Calculated properties

ordered CdGe<sub>0.5</sub>Si<sub>0.5</sub>As<sub>2</sub> (space group I-4, #82) | G0W0 with spin-orbit coupling | computed bandgap energy 0.98 eV
AuPSi (space group R3m, #160) | r²SCAN | computed bandgap energy 1.08 eV
ordered Mg<sub>0.25</sub>Cd<sub>0.75</sub>SiAs<sub>2</sub> (space group P1, #1) | HSEsol | computed bandgap energy 1.82 eV
MnO<sub>3</sub>Ra (space group P6<sub>3</sub>/mmc, #194) | r²SCAN | computed bandgap energy 2.70 eV
CaTa2N2 (space group P-3m1), no spin | r²SCAN | computed bandgap energy 0.00 eV
P<sub>2</sub>PtSi<sub>2</sub> (space group C2/c, #15) | r²SCAN | computed bandgap energy 0.06 eV
AlH<sub>2</sub>KMg<sub>3</sub>O<sub>12</sub>Si<sub>3</sub> (space group P1, #1) | HSE06 | computed bandgap energy 6.13 eV
trigonal yttrium oxyfluoride | evGW0 | computed bandgap energy 7.93 eV; vs experimental value: band gap = 7.2 eV (powder)
KNaO<sub>6</sub>OsRu (space group R-3, #148) | HSE06 | computed bandgap energy 1.26 eV
BePdO3 (space group R-3c) | HSE06 | computed bandgap energy 1.64 eV
sulfur dioxide (SO<sub>2</sub>) (space group Aea2, #41) | HSE06+D3 | computed bandgap energy 4.33 eV
NaGaTe2 (space group Pna21) | evGW0 | computed bandgap energy 2.98 eV
Cu<sub>3</sub>MgO<sub>4</sub> (space group P4<sub>2</sub>/m, #84) | r²SCAN+U | computed bandgap energy 1.17 eV
C<sub>4</sub>ReSc<sub>3</sub> (space group Immm, #71) | r²SCAN | computed bandgap energy 0.00 eV
ordered Hf<sub>0.25</sub>Zr<sub>0.75</sub>O<sub>2</sub> (space group P1, #1) | DD-RSH-CAM with spin-orbit coupling | computed bandgap energy 6.47 eV
Zr3TiO8 (space group P21) | HSE06 | computed bandgap energy 4.03 eV
chromium(II) fluoride (CrF<sub>2</sub>) (space group Pbca, #61) | r²SCAN+U | computed bandgap energy 2.19 eV
O<sub>6</sub>P<sub>4</sub>Se (space group P2<sub>1</sub>/c, #14) | HSE06 | computed bandgap energy 4.04 eV
perovskite CdO<sub>3</sub>V | r²SCAN+U | computed bandgap energy 0.52 eV
FeMg<sub>3</sub>O<sub>4</sub> (space group Pm-3m, #221) | r²SCAN+U | computed bandgap energy 2.75 eV
calcium orthovanadate (Ca<sub>3</sub>V<sub>2</sub>O<sub>8</sub>) (space group C2/m, #12) | r²SCAN+rVV10 | computed bandgap energy 3.93 eV; vs experimental value: Ca3V2O8 (R3c): optical gap = 3.55 eV (powder, UV-vis diffuse reflectance onset)
CsBaBi (space group P4/nmm) | r²SCAN | computed bandgap energy 1.01 eV
GaInSe<sub>2</sub>Te<sub>3</sub> (space group Cm, #8) | HSE06 | computed bandgap energy 1.11 eV
O<sub>12</sub>Tb<sub>4</sub>Ti<sub>3</sub> (space group P-1, #2) | HSE06 (remark: 4f levels left out) | computed bandgap energy 4.44 eV
Pb<sub>5</sub>Po<sub>2</sub>Te<sub>2</sub> (space group P4/nmm, #129) | r²SCAN+rVV10 | computed bandgap energy 0.00 eV
lanthanum nitride (LaN) (space group I4mm, #107) | r²SCAN | computed bandgap energy 0.25 eV
Mg<sub>2</sub>Se<sub>4</sub>Sn (space group Pnma, #62) | HSE06 | computed bandgap energy 2.37 eV
CF<sub>7</sub>N (space group Pc, #7) | HSE06+D3 | computed bandgap energy 9.46 eV
Ga3Mo4Se11 (space group P321) | HSEsol | computed bandgap energy 1.80 eV
CaPb<sub>4</sub>Te<sub>5</sub> (space group I4/m, #87) | HSE06 | computed bandgap energy 1.59 eV
As<sub>4</sub>BeGe<sub>2</sub>Mg (space group I-4, #82) | r²SCAN | computed bandgap energy 0.90 eV
defect chalcopyrite magnesium gallium selenide | DD-r²SCANH with spin-orbit coupling | computed bandgap energy 3.34 eV; vs experimental value: band gap = 2.96 eV (defect chalcopyrite-like, tetragonal, powder, 300 K, UV-Vis-NIR diffuse reflectance)